Ga3AlAs4 (#8) (-1% biaxial strain in the (001) plane) was studied in DFT (PBEsol), where its V/N equals 22.4 Å^3/atom. Measurements on CdTe (F-43m) find a volume of 34.01 Å³/atom (diffraction). cinnabar-type cadmium telluride was studied in DFT (PBE), where its V/N equals 32.2 Å^3/atom.